First-principles data

CdPbSeTe (space group P3m1), (11-20) surface, 9.2 Å film; DFT (PBEsol); calculated lowest direct bandgap: 1.555 eV
NaLiS2 (space group C2/m), (010) surface, 11.4 Å film; DFT (LDA); calculated lowest direct bandgap: 1.232 eV
Tl3Br2I (space group P-6m2); DFT (PBEsol); calculated lowest direct bandgap: 1.547 eV
AgCuO (space group P4322), (100) surface, 8.8 Å film; HSEsol; calculated lowest direct bandgap: 0.672 eV
LiCuS (space group P63/mmc); B3LYP; calculated lowest direct bandgap: 2.510 eV
(111)-oriented Cs2HfCl6 surface (space group Fm-3m), 17.8 Å film; DFT (PBE); calculated lowest direct bandgap: 4.270 eV [experiment: bulk Cs2HfCl6 (Fm-3m): optical gap = 5.6 eV (powder, photoluminescence excitation maximum of the intrinsic 375 nm emission)]
AlBN2 (space group Cm), (010) surface, 6.7 Å film; DFT (PBEsol); calculated lowest direct bandgap: 2.060 eV
GeSi3 (space group R3m); PBE0@PBE; calculated lowest direct bandgap: 2.380 eV
ZrSSe (space group P3m1), atomically thin sheet, 5 layers; HSE06@PBE; calculated lowest direct bandgap: 2.179 eV
(11-20)-oriented BaHgO2 surface (space group R-3m), 4.2 Å film; HSE06@PBE; calculated lowest direct bandgap: 4.346 eV
Sr2ZnWO6 (space group P21/c), (010) surface, 8.4 Å film; DFT (PBE); calculated lowest direct bandgap: 2.434 eV
LiGaSe2, thin film exposing the (11-20) face, about 8 Å thick (on the ordered crystal's own axes), with S for the outermost Se; hybrid DFT (HSE06); calculated lowest direct bandgap: 2.362 eV
Ga4SeS3 (space group Cm); PBE0@PBE; calculated lowest direct bandgap: 2.907 eV
(11-20)-oriented SnGe2SeTe2 surface (space group P3m1), 6.3 Å film; PW91; calculated lowest direct bandgap: 0.833 eV
(11-20)-oriented A-type Y2O3 surface, 5.5 Å film; HSE06@PBE; calculated lowest direct bandgap: 3.747 eV [experiment: bulk Y2O3 (Ia-3): band gap = 5.6 eV (approximate)]
MoSeTe (space group R3m), atomically thin sheet, 3 layers; rVV10 (remark: doubtful: the gap is so narrow that the bands may be crossed or inverted); calculated lowest direct bandgap: 0.187 eV
ZrMoTeO8 (space group P3m1); rev-vdW-DF2; calculated lowest direct bandgap: 3.224 eV
Ga2AlP2As (space group P3m1), (11-20) surface, 5.9 Å film; GLLB-SC; calculated lowest direct bandgap: 1.289 eV
(11-20)-oriented ordered CdS0.5Se0.5 surface (space group P3m1), 8.4 Å film; hybrid DFT (HSE06); calculated lowest direct bandgap: 2.716 eV
phenacite-type Ge3N4; DFT (PBE); calculated lowest direct bandgap: 2.219 eV
Ag3SnP7 (space group P21/m), (010) surface, 16.5 Å film; r²SCAN+D3(BJ); calculated lowest direct bandgap: 0.345 eV
GeSb2SeTe3 (space group R3m), atomically thin sheet, 1 layer; HSEsol; calculated lowest direct bandgap: 0.519 eV
(010)-oriented LiGaS2 surface (space group Pna21), 11.8 Å film; PBE0@PBE; calculated lowest direct bandgap: 4.795 eV [experiment: bulk LiGaS2 (orthorhombic Pna21): band gap = 4.15 eV (single crystal, optical absorption)]
(010)-oriented SnHfS3 surface (space group Pnma), 3.7 Å film; hybrid DFT (HSE06); calculated lowest direct bandgap: 2.944 eV
CdHgZnTe3 (space group Imm2), (010) surface, 9.0 Å film; HSE06@PBE; calculated lowest direct bandgap: 1.793 eV
(010)-oriented ordered Ga0.5Al0.5Sb surface (space group Pmc21), 15.0 Å film; DFT (PBE); calculated lowest direct bandgap: 0.781 eV
GeSb2Te4 (space group R3m); hybrid DFT (HSE06); calculated lowest direct bandgap: 0.359 eV
BaSnS2 (space group P21/c), (010) surface, 12.0 Å film; DFT (PBE); calculated lowest direct bandgap: 1.857 eV [experiment: bulk BaSnS2 (monoclinic, P21/c): band gap = 2.4 eV]
(010)-oriented ordered Sb2Se0.5Te2.5 surface (space group Cm), 4.2 Å film; PBE+D3(BJ); calculated lowest direct bandgap: 1.283 eV
PtS2 (space group P-3m1), atomically thin sheet, 3 layers; hybrid DFT (HSE06); calculated lowest direct bandgap: 1.732 eV
SiO2, thin film exposing the (0001) face, about 7 Å thick; HSE06@PBE; calculated lowest direct bandgap: 5.562 eV
(110)-oriented Ba2AgSb surface (space group Fm-3m), 8.9 Å film; HSE06@PBE (remark: doubtful: the step to a band edge, which was taken from another method's bands, may not hold here); calculated lowest direct bandgap: 0.578 eV